{"compound": "CuAu-type InGaAs2", "system": "-1.5% uniaxial strain along [110]", "method": "PBE", "volume [Å³ per atom]": 26.5}
{"compound": "Ba2PbSnO6", "space_group": "Fm-3m", "method": "PBE", "volume [Å³ per atom]": 15.6}
{"compound": "KLaRu2O6", "space_group": "Amm2", "system": "+3% biaxial strain in the (001) plane", "method": "MACE-MPA-0+D3(BJ) (machine-learned potential)", "volume [Å³ per atom]": 12.7}
{"compound": "Janus SnSSe", "system": "+2.4% uniaxial strain along [11-20]", "method": "PBE+D3(BJ)", "volume [Å³ per atom]": 24.3}
{"compound": "ThFe2H2", "space_group": "P6/mmm", "method": "r2SCAN", "volume [Å³ per atom]": 12.2}
{"compound": "W2Re2S5Se3", "space_group": "P3m1", "method": "PBE+D3(BJ)", "volume [Å³ per atom]": 18.2}
{"compound": "copper monosulfide", "space_group": "F-43m", "method": "SevenNet-l3i5 (machine-learned potential)", "volume [Å³ per atom]": 17.6, "observed": "CuS (P63/mmc): volume = 17.01 Å³/atom (diffraction)"}
{"compound": "CoGa3", "space_group": "P42/mnm", "system": "-1% uniaxial strain along [001]", "method": "PBE", "volume [Å³ per atom]": 15.9, "observed": "unstrained CoGa3 (P42/mnm): volume = 15.64 Å³/atom (diffraction)"}
{"compound": "Er5Fe2Pb", "space_group": "I4/mcm", "method": "PBE", "volume [Å³ per atom]": 24.8}
{"compound": "H4NiO2BrCl", "space_group": "Cm", "method": "PBE", "volume [Å³ per atom]": 13.7}
{"compound": "paraelectric LN", "system": "at 16 GPa", "method": "PET-OMAD-S (machine-learned potential)", "volume [Å³ per atom]": 9.7, "observed": "LiNbO3 (R-3c) at ambient pressure: volume = 10.29 Å³/atom (diffraction)"}
{"compound": "Y2PTe2S", "space_group": "P-3m1", "method": "SevenNet-0 (machine-learned potential)", "remark": "doubtful: it relaxed to a cell whose proportions differ from the given one's by over 8%", "volume [Å³ per atom]": 25.6}